Computed values

Within HSE06, Y2SnC (P63/mmc) (-3.6% uniaxial strain along [11-20]) is found to have a theoretical bandgap energy of 0.0 eV. Within rMS-RPBEl, tetragonal SrNi2P2 (I4/mmm, no. 139) (+2.4% biaxial strain in the (110) plane) is found to have a cell volume per atom of 18 A^3/atom. cubic Ni2GeS4 (Fd-3m, no. 227) (+1.5% biaxial strain in the (001) plane) was studied in r2SCAN, where its cell volume per atom equals 17 A^3/atom. tetragonal NiCo6Al (P4/mmm, no. 123) was studied in MACE-MPA-0 (machine-learned potential), where its incompressibility equals 187 GPa. TiRu7 (Fm-3m) was studied in WC, where its DOS within ~0.2 eV of EF equals 1.096 states/eV per atom. Within PBEsol, Ti3VC4 (Cmmm) is found to have a DOS within ~0.2 eV of EF of 0.319 states/eV per atom. Within PET-OMAD-S (machine-learned potential), tetragonal HfTa4W5 (P4/mmm, no. 123) (+2.4% shear strain between [100] and [001]) is found to have a strain energy of 1.653 meV per atom and a shear stress σs of 1.325 GPa. Within PET-OMat-S (machine-learned potential), PuMg2 (Fd-3m) is found to have a polycrystalline longitudinal sound velocity of 3.197 km s⁻¹, a polycrystalline transverse sound velocity of 1.833 km s⁻¹ and an elastic Debye temperature θD of 206.2 K. tetragonal Y2Zn2Pb (P4/mbm, no. 127) was studied in HSEsol, where its theoretical bandgap energy equals 0.0 eV. Within PBEsol, monoclinic MoW3Rh8 (Cm, no. 8) (Imm2 order) is found to have a DOS within ~0.4 eV of EF of 0.737 states/eV per atom and an energy per atom referenced to the Cm atomic arrangement of 0.302 meV per atom. ScPt2Ni (I4/mmm) was studied in HSE06 (remark: doubtful), where its ΔEf equals -1.0 eV/atom. Within N12-SX, trigonal Ge2Ga2S5 (P-3m1, no. 164) (-3.6% biaxial strain in the (0001) plane, other dimensions held) is found to have a DOS within ~0.2 eV of EF of 0.092 states/eV per atom. rhombohedral Co3Ga2In2 (R-3m, no. 166) (+1.5% biaxial strain in the (10-10) plane) was studied in r2SCAN, where its DOS within ~0.2 eV of EF equals 0.861 states/eV per atom, its strain energy equals 4.614 meV per atom and its average in-plane stress (σxx + σyy)/2 (tensile > 0) equals 3.469 GPa. Within optB88-vdW, hexagonal MgMoN2 (P63/mmc, no. 194) (-1.5% biaxial strain in the (0001) plane) is found to have a reciprocal of the direction-averaged inverse hole effective mass of 0.466 mₑ. Within r2SCAN, MnPdN2 (I-42d) is found to have a cell volume per atom of 11 A^3/atom. rhombohedral Si2C3 (R3m, no. 160) (at 2 GPa) was studied in r2SCAN+rVV10, where its mean distance to the closest neighbouring atom equals 1.725 Å, its shortest C–neighbor distance in the first coordination shell equals 1.540 Å and its maximum first-shell C–neighbour separation r_max equals 1.887 Å. Within r2SCAN, cubic TaTcIrAl (F-43m, no. 216) is found to have a cell volume per atom of 15 A^3/atom. orthorhombic Fe3Pd (Pmmn, no. 59) was studied in PBEsol, where its DOS within ~0.2 eV of EF equals 1.055 states/eV per atom, its spin polarization near the Fermi level equals -64.52 % and its maximum spin magnetic moment on a single atom equals 2.669 μ_B. monoclinic Mn2VS4 (C2/m, no. 12) was studied in r2SCAN (remark: doubtful), where its cell volume per atom equals 18 A^3/atom. orthorhombic ZrPtGe (Pnma, no. 62) was studied in HSE06, where its theoretical bandgap energy equals 0.0 eV. Within LDA, rhombohedral CBrN (R3m, no. 160) is found to have a cell volume per atom of 19 A^3/atom. Within PBEsol, Cs2UO2Cl4 (C2/m) (+1.5% biaxial strain in the (010) plane) (remark: without LO-TO splitting) is found to have an ω_max(Γ) of 883 1/cm. Experiment gives unstrained Cs2UO2Cl4 (C2/m) a highest zone-centre phonon of 922 cm⁻¹ (infrared spectroscopy). Y2Sc2InN5 (C2/m) was studied in AM05, where its ΔEf equals -1.4 eV/atom. Within PBEsol, Ca2BiI (R-3m) (on the lattice of Sr2BiI) is found to have a reciprocal of the direction-averaged inverse hole effective mass of 0.360 mₑ, a shear modulus (VRH average) of 6.81 GPa, a Hill Young's modulus EH of 17.59 GPa, an elastic stiffness constant C11 of 33.30 GPa and an elastic stiffness constant C12 of 9.18 GPa.